{"formula": "tetragonal Ba₄PBiS", "sg": "I4mm", "xc": "HSE06", "volume [Å3/atom]": 41.6}
{"formula": "monoclinic C₃H₉ClSi", "sg": "P2₁/m", "xc": "rVV10", "volume [Å3/atom]": 10.7, "experiment": "volume = 11.72 Å³/atom (157 K, diffraction)"}
{"formula": "tetragonal Cu₂SiSe₄", "sg": "I-42m", "xc": "BEEF-vdW", "remark": "doubtful: it includes the strain energy of another functional's geometry", "heat of formation [eV per atom]": -0.20}
{"formula": "rhombohedral Mg₂Cd₅Se₂Te₅", "sg": "R3m", "xc": "PET-OMat-S (machine-learned potential)", "heat of formation [eV per atom]": -0.64}
{"formula": "C16H4Cl4N4", "sg": "P-1", "case": "at 6 GPa", "xc": "r2SCAN+D3(BJ)", "remark": "doubtful", "hole effective mass (harmonic mean over directions) [m0]": 2.282}
{"formula": "MnFe5Ni2", "sg": "I4/mmm", "xc": "WC", "magnetic moment per atom [μB/atom]": 1.88}
{"formula": "tetragonal XeCl₄", "sg": "I4/m", "case": "at a pressure of 4 GPa", "xc": "HLE17", "calculated minimum direct band gap [eV]": 2.202}
{"formula": "rhombohedral CB₄Cl₆O", "sg": "R3m", "case": "at a pressure of 0.5 GPa", "xc": "HSE06+D3", "unit-cell parameter a [Å]": 10.97, "unit-cell edge length c [Å]": 7.433, "density [g cm⁻³]": 1.827, "mean nearest-neighbor separation [Å]": 1.611, "shortest C–neighbor distance in the first coordination shell [Å]": 1.131, "d_max from C to its first coordination shell [Å]": 1.131, "experiment": "CB4Cl6O (R3m) at ambient pressure: a = 11.15, c = 7.586 Å (292 K, diffraction)"}